niobium molybdenum beryllium carbide NbMoBe4C4 in P6_3/mmc by r2SCAN meta-GGA -> atomic volume 8.3 Å³ per atom
MnIBr in P3m1 by r2SCAN+rVV10 -> atomic volume 29.9 Å³ per atom
copper manganese oxide Cu2MnO4 in P2_1 by r2SCAN meta-GGA -> atomic volume 9.7 Å³ per atom
potassium zirconium phosphide K2ZrP2 in Ibam by DFT (PBE) -> atomic volume 32.6 Å³ per atom
cryolite-type Na3YCl6 in P21/c by DFT (PBE) -> atomic volume 26.3 Å³ per atom; vs lab value: volume 25.23 Å³/atom (293 K, diffraction)
niobium vanadium fluoride NbVF6 in Fm-3m by r2SCAN meta-GGA -> atomic volume 16.2 Å³ per atom
KAlH2 in Cmcm by HSE06 hybrid DFT -> atomic volume 19.6 Å³ per atom
beryllium iodide BeI2 in P4_2/nmc by r2SCAN+U+rVV10 -> atomic volume 31.2 Å³ per atom; vs lab value: BeI2 (Ibam): volume 34.29 Å³/atom (diffraction)
PbNiF8 in P-1, no spin by DFT (PBE) -> atomic volume 15.2 Å³ per atom
sodium strontium iridium oxide Na3Sr2Ir3O12 in P-62m by DFT (PBE) -> atomic volume 13.3 Å³ per atom
C2 Mg1 O6 Tl2 in R-3 by r2SCAN+rVV10 -> atomic volume 14.3 Å³ per atom
strontium copper fluoride Sr5Cu2F12 in I4/mmm by r2SCAN+rVV10 -> atomic volume 15.7 Å³ per atom
InAs in I-42d by DFT (PBE) -> atomic volume 24.6 Å³ per atom; vs lab value: InAs (F-43m): volume 27.79 Å³/atom (diffraction)
AlHSe in C2/m by r2SCAN+rVV10 -> atomic volume 17.2 Å³ per atom
NaMg3InTe5 in P21 by r2SCAN+rVV10 -> atomic volume 35.0 Å³ per atom
rubidium chromium chloride Rb2CrCl4 in I4/mmm by r2SCAN+U+rVV10 -> atomic volume 28.2 Å³ per atom; vs lab value: volume 29.78 Å³/atom (diffraction)
titanium chloride TiCl3 in C2/m by r2SCAN+rVV10 -> atomic volume 25.9 Å³ per atom; vs lab value: TiCl3 (R-3): volume 24.04 Å³/atom (diffraction)
delta-ZrH2 by DFT (PBE) -> atomic volume 9.3 Å³ per atom; vs lab value: ZrH2 (I4/mmm): volume 9.25 Å³/atom (diffraction)
gadolinium niobium boride Gd3Nb2B10 in P6/mmm by DFT (PBE) -> atomic volume 10.9 Å³ per atom
F1 O1 Ti1 in Cmmm by r2SCAN+rVV10 -> atomic volume 11.4 Å³ per atom
barium nickel platinum oxide BaNi2PtO6 in P312 by r2SCAN meta-GGA -> atomic volume 14.3 Å³ per atom
I6 Po1 Rb2 in I4/m by r2SCAN+rVV10 -> atomic volume 43.7 Å³ per atom
magnesium indium bromide MgInBr3 in Pm-3m by r2SCAN+rVV10 -> atomic volume 28.8 Å³ per atom; vs lab value: MgInBr3 (Pnma): volume 28.69 Å³/atom (diffraction)
lithium gallium sulfide LiGaS2 in I-42d by vdW-DF3-opt2 -> atomic volume 19.9 Å³ per atom; vs lab value: LiGaS2 (Pna21): volume 20.01 Å³/atom (diffraction)